Computed values

monoclinic Zn6STe5 (Cm) by PET-MAD-S 1.6+D3(BJ) (machine-learned potential) -> formation energy per atom -0.61 eV/atom
orthorhombic CsLuSeTe (Pmm2) by PBE0 -> calculated direct band gap 2.999 eV
cubic perovskite yttrium orthoaluminate (Pm-3m) by PET-OMat-S (machine-learned potential) -> V/N 10.2 Å3/atom [observed: YAlO3 (P63/mmc): volume = 12.34 Å³/atom (diffraction)]
cubic RhAl3 (Pm-3m), uniaxial ε_[111] = +2%, ε⊥ = 0 by DFT (PBEsol) -> lowest optical phonon frequency at Γ (imaginary shown as negative) 108.1 cm⁻¹
monoclinic Ca2VRuO6 (P21/c) by PBE+U -> magnetic moment per atom 0.30 μ_B/atom
tetragonal AgIn2Sn2 (I4/mmm), +1% [110] uniaxial strain by DFT (PBEsol) -> unit-cell edge length a 3.254 Å, cell parameter along the c axis 22.70 Å, D_calc 7.944 g/cc, mean NN distance 3.113 Å, shortest In–neighbor distance in the first coordination shell 3.254 Å, d_max from In to its first coordination shell 3.396 Å
matlockite-type BaFCl (P4/nmm), at 0.5 GPa by DFT (PBE) -> calculated direct band gap 5.419 eV
MgGeO3 (I4/mcm), at 2.5 GPa by DFT-LDA -> average electron effective mass 0.31 mₑ
trigonal Hg2SSe (P3m1) by MS2 (remark: doubtful: it includes the strain energy of another functional's geometry) -> formation energy per atom -0.14 eV/atom
WP (P-6m2), at 2.5 GPa by DFT-LDA -> DOS near EF (about ±0.2 eV) 0.365 states/eV per atom, average Fermi velocity 7.057 10⁵ m/s
hexagonal FeIn2TiO6 (P-6m2) by DFT-LDA -> DOS near EF (about ±0.2 eV) 0.473 states/eV per atom, near-EF spin polarization -64.12 %, maximum atom-resolved spin moment 2.069 μ_B
cubic PTO (Pm-3m), optimization started from an orthorhombic Pmmm cell by DFT (PBE) (remark: doubtful: it includes the strain energy of another functional's geometry) -> formation energy per atom -2.24 eV/atom [observed: PbTiO3 (P4mm): formation enthalpy = -1194 kJ/mol (298 K, Kubaschewski's thermochemical tables)]
tetragonal gadolinium cuprate (I4/mmm) by MACE-MPA-0 (machine-learned potential) -> V/N 13.0 Å3/atom [observed: volume = 12.75 Å³/atom (diffraction)]
rhombohedral bismuth by WC (remark: doubtful: the k-mesh, or the interpolation on it, may be too coarse) -> DOS near EF (about ±0.2 eV) 0.063 states/eV per atom
B1 titanium monocarbide by DFT (PBE) (remark: doubtful) -> C11 518.7 GPa [observed: C11 = 500 GPa (cubic, single crystal, 298 K)]
Mn4GaAlB4 (Cmmm) by DFT (PBEsol) -> calculated energy band gap 0.00 eV
trigonal Ru2Ir5Co5 (P3m1), (10-10)-plane biaxial strain: +3%, cell clamped out of plane by DFT (PBEsol) -> DOS near EF (about ±0.4 eV) 1.246 states/eV per atom, near-EF spin polarization -4.49 %, maximum atom-resolved spin moment 1.820 μ_B, strain-induced change in total energy 45.15 meV/atom, mean in-plane stress (negative in compression) 17.52 GPa
rhombohedral GaBAs2 (R3m) by r2SCAN+D4 -> V/N 17.9 Å3/atom
hexagonal YAgMg (P-62m) by DFT (PBEsol) -> C33 76.12 GPa, C44 21.85 GPa, Poisson's ratio (Voigt–Reuss–Hill average) 0.363, isotropic aggregate VP 3.821 km/s, S-wave velocity of the polycrystalline material 1.774 km/s, Debye temperature (elastic) 210.3 K
rock-salt yttrium monophosphide (Fm-3m) by PET-OMat-S (machine-learned potential) -> V/N 22.8 Å3/atom [observed: volume = 22.57 Å³/atom (diffraction)]
orthorhombic ZrTa2WC4 (Cmmm) by DFT (PBE) -> V/N 11.4 Å3/atom
rhombohedral SrCaPt3O8 (R3m), -2.4% [11-20] uniaxial strain by DFT (PBE) -> unit-cell edge length a 6.354 Å, cell parameter along the c axis 15.91 Å, D_calc 7.658 g/cc, mean NN distance 2.089 Å, shortest Sr–neighbor distance in the first coordination shell 2.384 Å, d_max from Sr to its first coordination shell 2.542 Å
Mg3Hg (Pm-3m) by DFT (PBEsol) -> V/N 20.7 Å3/atom [observed: Mg3Hg (R32): volume = 21.68 Å³/atom (diffraction)]
trigonal Ga2NP (P3m1) by LAK -> calculated energy band gap 0.00 eV